At the PBEsol level, Al2SrTe4 (space group P4/nbm) (-3% biaxial strain in (110), no Poisson relaxation) shows a min. optical phonon freq. at Γ (imag. as negative) of 36.59 cm^-1. According to LDA, V3Mn (space group P4/mmm) has a min. optical phonon freq. at Γ (imag. as negative) of 184.6 cm^-1. At the PBEsol level, Al3Ag (space group C2/c) (keeping the CuAl3 lattice) shows a mean density of states in a window of roughly ±0.2 eV centred on EF of 0.345 states/eV per atom. According to PBEsol, BaZn2GeAs (space group I4mm) has a calculated Eg of 0.00 eV. According to M05-2X, SiC (space group Pnnm) has a calculated Eg of 3.72 eV. In experiments on SiC (phase not stated), the band gap is 3.26 eV. At the r2SCAN level, GaSc3O (space group Pmmm) shows a volumetric mass density of 4.363 g/cm^3, an average nearest-neighbor distance of 2.346 Å, a cell parameter a of 3.294 Å, a unit cell dimension b of 4.214 Å, a lattice constant c of 6.049 Å and a shortest interatomic distance involving Ga of 3.025 Å. According to PBEsol, Au4Zn3Ca (space group P4/mmm) has a heat of formation of -0.33 eV per atom. According to rVV10, Co4NbTa3Ge4 (space group P-43m) (uniaxial strain ∥ [110]: +0.5%) has a volume of 16.0 Å^3/atom. According to r2SCAN+rVV10, Cu4Ti (space group I4/m) has a heat of formation of -0.09 eV per atom. When Cu4Ti (Pnma) is measured, the formation enthalpy is -27.65 kJ/mol (calorimetry). According to BEEF-vdW, BN (space group Fmm2) (+3.6% shear strain between [001] and [010]) (remark: doubtful: it relaxed to a cell whose proportions differ from the given one's by over 8%) has a calculated direct gap Eg,dir of 4.725 eV. As measured, BN (hexagonal (h-BN), P63/mmc) has a smallest direct gap of 6.45 eV (film, doped, 300 K, photocurrent excitation spectroscopy). According to r2SCAN+rVV10, Cu3ZnO4 (space group Pmm2) has a mean density of states in a window of roughly ±0.2 eV centred on EF of 0.229 states/eV per atom, a spin polarization ratio near the Fermi energy of 12.70 % and a highest spin moment of any atom of 0.599 Bohr magnetons. According to PBEsol, MgZnS2 (space group Pmc21) (remark: without LO-TO splitting) has a top zone-centre optical mode of 351 cm^-1. According to PBEsol, Rh2Y2Mg (space group Immm) (at 1.5 GPa) has a volume of 20.0 Å^3/atom. According to PET-OMAD-S (machine-learned potential), CaLuS2 (space group P63/mmc) has a Hill shear modulus of 34.80 GPa, a Hill-averaged Young's modulus of 89.61 GPa, a stiffness matrix element C11 of 104.5 GPa, a stiffness matrix element C12 of 51.09 GPa, a stiffness matrix element C13 of 50.64 GPa and a stiffness matrix element C33 of 119.6 GPa. According to LDA, SnMn2S4 (space group Cmmm) ([010]–[100] shear strain: +2.25%) has a magnetic moment per atom of 0.00 Bohr magnetons per atom. At the optB88-vdW level, CoMn (space group Pmmn) (keeping the MnIr lattice) shows a mean density of states in a window of roughly ±0.4 eV centred on EF of 1.478 states/eV per atom, a spin polarization ratio near the Fermi energy of -20.24 % and a highest spin moment of any atom of 2.883 Bohr magnetons. At the r2SCAN+D3(BJ) level, strontium peroxide (space group Cmcm) (uniaxial strain ∥ [001]: +0.75%) shows an energy relative to the unstrained structure of 0.477 meV per atom and a tension-positive uniaxial stress of 1.184 GPa. According to PBEsol, TaPd5 (space group Cmmm) has a volume of 14.9 Å^3/atom. At the r2SCAN+D3(BJ) level, CdSbO2F (space group P21/m) shows a min. optical phonon freq. at Γ (imag. as negative) of 27.68 cm^-1. At the HSE06 level, Ga3InP3As (space group Amm2) (uniaxial strain ∥ [001]: +1%) shows a volume of 22.4 Å^3/atom. According to MACE-MPA-0 (machine-learned potential), CuBe5 (space group F-43m) has a min. optical phonon freq. at Γ (imag. as negative) of 242.2 cm^-1. According to MS1, titanite-type CaGe2O5 (space group C2/c) has a heat of formation of -2.21 eV per atom. At the LDA level, RhRu3 (space group Pm-3m) shows a compression modulus of 349 GPa. At the M05-2X level, Sc2MgGeO6 (space group P-3m1) ((0001)-plane biaxial strain: +0.8%) shows a calculated Eg of 3.73 eV. According to HSE06+D3(BJ), Sn3Se4Te2 (space group P-3m1) (uniaxial strain ∥ [11-20]: +0.8%) has a calculated Eg of 0.00 eV. According to PET-OMat-S (machine-learned potential), TlGeSbI6 (space group P312) has a compression modulus of 12 GPa. At the PBEsol level, SnCuAgZr (space group F-43m) shows a mean density of states in a window of roughly ±0.2 eV centred on EF of 0.478 states/eV per atom and a Fermi velocity averaged over the Fermi surface of 4.342 10⁵ m/s. According to PBEsol, TaNb3B2C2 (space group Cm) has a volume of 10.7 Å^3/atom. At the PBEsol+D3 level, barium iodide (space group I4/mmm) shows a volume of 44.9 Å^3/atom. As measured, BaI2 (Pnma) has a volume of 42.18 Å³/atom (diffraction). At the PBEsol level, Ti2NbV2Fe (space group C2/m) (-1.5% biaxial strain in the (100) plane) shows a volume of 14.4 Å^3/atom. At the SCAN+rVV10 level, Hg2GeSiBi4 (space group I-4) shows a mean density of states in a window of roughly ±0.2 eV centred on EF of 0.169 states/eV per atom. According to PBEsol, Ga2AsSb (space group Cm) (uniaxial strain ∥ [100]: -3%) has an energy relative to the unstrained structure of 7.596 meV per atom and a tension-positive uniaxial stress of -3.222 GPa.